Calculated properties

crystal & space group & case & functional & CBM depth below vacuum [eV] & measured \\
\hline
galena (PbS) & Fm-3m & (001) surface, 8.9 Å film & DFT (PBEsol) & 3.58 & PbS (Fm-3m): electron affinity 4.6 eV (300 K) \\
(110) indium monophosphide surface & - & 10.4 Å thick & PBE+D4 & 4.20 & electron affinity 4.4 eV ((110) face, derived from the photoelectric threshold) \\
tetragonal niobium tungsten oxide (NbWO$_{4}$) & P$\bar{4}$2$_{1}$m, No. 113 & (100) facet, 9.9 Å thick & r2SCAN meta-GGA & 5.12 & - \\
tetragonal stannic fluoride & I4/mmm, No. 139 & nanosheet, 2L & r2SCAN+rVV10 & 6.66 & - \\